First-principles data

| crystal | space group | functional | calculated energy gap [eV] | observed |
|---|---|---|---|---|
| Cs3ZnF5 | P-43m | r2SCAN meta-GGA | 4.9 | - |
| Hf6IrAs2 | P-62m | r2SCAN meta-GGA | 0.0 | - |
| CrSbF8 | C2/c | r2SCAN+U+rVV10 | 3.8 | - |
| BaPbUO6 | Cmcm | r2SCAN meta-GGA | 0.0 | - |
| Li2GeO3 | Cmc21 | r2SCAN0 | 7.0 | optical gap 6.0 eV |
| KLiTe | F-43m | HSE06 hybrid DFT | 3.4 | - |
| LiBPO4F | Cc | HSE06 hybrid DFT | 8.5 | - |
| LiTcN2 | P63/mmc | HSE06 hybrid DFT | 0.7 | - |